Computed values

Calculations on the (110) surface of Mg2ZrRh [P4mm] (9.2 Å film) with HSE06 yield a theoretical band gap Eg of 0.00 eV. Calculations on LiNbO3-type MgSnO₃(112̄0) surface (7.9 Å slab) with LDA yield an E_vac − E_VBM of 6.84 eV. Calculations on AuCu3-type YbIn₃(111) surface (7.9 Å slab) with r2SCAN (remark: doubtful) yield an electronic DOS in a window of about ±0.2 eV centered on the Fermi energy of 1.161 states/eV per atom. Calculations on La₃Pt₄Ge₂ [C2/m] with LDA yield an electronic DOS in a window of about ±0.4 eV centered on the Fermi energy of 0.675 states/eV per atom. With DD-r2SCANH, we obtain for In2Si2O7 [Fd-3m] a theoretical max. energy gap near EF of 5.029 eV and a theoretical E_gap (HOMO-LUMO) of 5.029 eV. Calculations on a neutral vacancy on the Zr sublattice (V_Zr) in ZrTiGeSi₃ [C222₁] (cell size N_atoms = 36) with r2SCAN (remark: doubtful: the result may have an error that comes from the set-up or the analysis) yield a mean outward NN displacement Δr around the defect of -0.091 Å. Calculations on TaIr(100) surface [Pmma] (6.9 Å slab) with BLYP (remark: doubtful: it includes the strain energy of another functional's geometry) yield a surface energy γ of 1.97 J m⁻². Calculations on a Bi dopant on a Se site (Bi_Se) (site 5 of 5) in Hf₄ZrS₅Se₅ [Cm] (on 1 of 10 sublattice sites) with PET-MAD-S 1.6+D3(BJ) (machine-learned potential) yield an energy of substitution of 2.91 eV. With optPBE-vdW, we obtain for Ba2Nb13AgO18 [Fmm2] an electronic DOS in a window of about ±0.4 eV centered on the Fermi energy of 0.327 states/eV per atom. When SnTe (Fm-3m) is measured, the volume is 31.55 Å³/atom (diffraction). With rev-vdW-DF2, we obtain for SnTe [Pnma] an atomic volume of 32.1 A^3/atom. Calculations on AcZnPO [P4/nmm] with HISS yield a theoretical minimum direct energy gap of 1.569 eV and a reciprocal of the direction-averaged inverse hole effective mass of 0.412 m_e. With r2SCAN+SOC, we obtain for a Zr dopant on a Sc site (Zr_Sc) in Mg₂Sc₃Pd₃ [P6₃/mcm] (on 1 of 12 sublattice sites) an electronic DOS in a window of about ±0.4 eV centered on the Fermi energy of 0.706 states/eV per atom. With PBEsol, we obtain for the (001) surface of ZnSi2O5 [Cmcm] (9.7 Å film) a conduction band minimum below the vacuum level of 4.46 eV. With r2SCAN, we obtain for Rh₄Ni₃PtGe₄ [P4̄3m] an electronic DOS in a window of about ±0.4 eV centered on the Fermi energy of 0.439 states/eV per atom, a modulus of rigidity (Hill average) of 58.35 GPa, a Young's modulus (Voigt–Reuss–Hill average) of 158.7 GPa, a mixing enthalpy with respect to F4̄3m RhPtGe and F4̄3m RhNiGe of 11.30 meV/atom, a Hill-averaged Poisson ratio of 0.360 and a longitudinal sound velocity vl (polycrystalline) of 5.145 km/s. With MS-B86bl, we obtain for SrS₃(100) surface [Aea2] (10.1 Å slab) (remark: doubtful: this method may have relaxed the cell to another structure than the given one) an E_vac − E_VBM of 4.77 eV. Calculations on Co₂PdNi₄ [R3̄m] with MACE-MPA-0 (machine-learned potential) yield a bulk modulus B0 of 204 GPa. Calculations on Nb₂Sn(001) surface [I4/mmm] (9.1 Å slab) with HISS yield a theoretical band gap Eg of 0.00 eV. With PBEsol, we obtain for a Ga dopant on a Si site (Ga_Si) (6-fold site) in benitoite-type BaSi₄O₉ (on 1 of 8 sublattice sites) a theoretical max. energy gap near EF of 4.447 eV and a theoretical E_gap (HOMO-LUMO) of 0.000 eV. With r2SCAN, we obtain for AgCu₃(100) surface [P4/nmm] (8.2 Å slab) an electronic DOS in a window of about ±0.2 eV centered on the Fermi energy of 0.317 states/eV per atom. Calculations on an Ag dopant on a Zr site (Ag_Zr) in K2NiF4-type Ba₂ZrO₄ (on 1 of 5 sublattice sites) with PBEsol yield a total spin moment per cell of 1 Bohr magnetons and a highest spin magnetic moment among all atomic sites of 0.343 Bohr magnetons. With r2SCAN, we obtain for Fe substituting for Mn in ScHfMn4 [F-43m] (1 in 16) (remark: doubtful) an electronic DOS in a window of about ±0.4 eV centered on the Fermi energy of 0.806 states/eV per atom, a spin polarization near the Fermi level of -0.78 %, a total spin moment per cell of 4.881 Bohr magnetons and a highest spin magnetic moment among all atomic sites of 2.285 Bohr magnetons. With PBEsol, we obtain for CoIn8 [P-62m] an electronic DOS in a window of about ±0.2 eV centered on the Fermi energy of 0.436 states/eV per atom, a modulus of rigidity (Hill average) of 13.84 GPa, a Young's modulus (Voigt–Reuss–Hill average) of 38.30 GPa, an elastic modulus C11 of 66.11 GPa, an elastic modulus C12 of 50.84 GPa and an elastic modulus C13 of 46.86 GPa. Calculations on Nb₅S₂ [I4/mmm] with SCAN+rVV10 (remark: doubtful: it includes the strain energy of another functional's geometry) yield a ΔEf of -0.68 eV/atom. With HSE06, we obtain for an O dopant on a S site (O_S) in a sheet of BiSF (O doping level: 25%) (remark: doubtful) an E_vac − E_VBM of 7.54 eV. Calculations on ordered Cd₀.₂₅Zn₀.₇₅O [I4̄2m] with PBEsol yield a wavenumber of the lowest-lying optical phonon at the Brillouin zone centre (negative if imaginary) of 101.3 cm⁻¹. Calculations on a (110) film of MgSc3In2 (about 8 Å thick, with Ga for the outermost In) with PBEsol yield a theoretical band gap Eg of 0.00 eV. Calculations on the (100) surface of AuAg8 [I4/mmm] (12.9 Å film) with HSE06 (remark: doubtful) yield an electronic DOS in a window of about ±0.2 eV centered on the Fermi energy of 0.227 states/eV per atom. Calculations on Co₃PdNi₂(112̄0) surface [P3m1] (3.8 Å slab) with r2SCAN yield an electronic DOS in a window of about ±0.2 eV centered on the Fermi energy of 0.812 states/eV per atom, a spin polarization near the Fermi level of -68.32 % and a highest spin magnetic moment among all atomic sites of 2.189 Bohr magnetons. Experiment gives undoped Cu2ZnSiSe4 (orthorhombic, wurtzite-derived, Pmn21) a band gap of 2.2 eV. Calculations on a Bi dopant on a Se site (Bi_Se) (site 3 of 3) in wurtzite-stannite Cu₂ZnSiSe₄ (on 1 of 16 sublattice sites) with PBEsol+D3(BJ) yield a theoretical max. energy gap near EF of 0.252 eV and a theoretical E_gap (HOMO-LUMO) of 0.000 eV. Calculations on Pt substituting for Ga in wolframite-type GaTaO4 [P2/c] (1 in 4) with r2SCAN yield a total spin moment per cell of 1 Bohr magnetons and a highest spin magnetic moment among all atomic sites of 0.549 Bohr magnetons. With HSE06, we obtain for VIr₂Zn(110) surface [P4/mmm] (7.9 Å slab) a theoretical band gap Eg of 0.00 eV. With HSE06, we obtain for an Al dopant on a Zn site (Al_Zn) in NbPt₉Zn₂ [P4/mmm] (on 1 of 4 sublattice sites) an energy of substitution of -1.58 eV.